DFT results

Compound & Symmetry & Theory & Result & measured \\
\hline
tetragonal cadmium phosphide & - & LAK & a 8.941 Å; length of lattice vector c 12.553 Å & a = 8.77, c = 12.3 Å (D5_9 type) \\
orthorhombic RbCuZrSe₃ & Cmcm, #63 & r2SCANh & a 3.913 Å; lattice parameter b 15.305 Å; length of lattice vector c 10.220 Å & a = 3.895 Å (single crystal, 293 K, single-crystal X-ray diffraction, on the paper's own axes) \\
monoclinic CsBi₄Te₆ (cesium bismuth telluride) & C2/m, #12 & PBEsol & a 51.551 Å; lattice parameter b 4.378 Å; length of lattice vector c 14.354 Å; β angle 101.37 ° & a = 51.92, b = 4.402, c = 14.512 Å (single crystal, 293 K, single-crystal X-ray diffraction, on the paper's own axes) \\
monoclinic Ni₃Sn₄ & C2/m, #12 & vdW-DF-cx & a 12.136 Å; lattice parameter b 4.041 Å; length of lattice vector c 5.207 Å; β angle 105.26 ° & a = 12.214, b = 4.06, c = 5.219 Å (diffraction, on the paper's own axes) \\